## Cu<sub>3</sub>RhMg<sub>2</sub> (space group R-3m, No. 166)
DFT-r2SCAN results
atomic volume: 14.4 A^3/atom

## mercury indium sulfide thiospinel
r2SCAN+rVV10 results
atomic volume: 23.1 A^3/atom
observed: volume = 22.57 Å³/atom (diffraction)

## MoBiO<sub>4</sub> (space group P2<sub>1</sub>/c, No. 14)
DFT-r2SCAN results
atomic volume: 13.8 A^3/atom

## ZnIr<sub>5</sub>Sc<sub>2</sub>B<sub>2</sub> (space group P4/mbm, No. 127), non-spin-polarized
DFT-r2SCAN results
atomic volume: 13.3 A^3/atom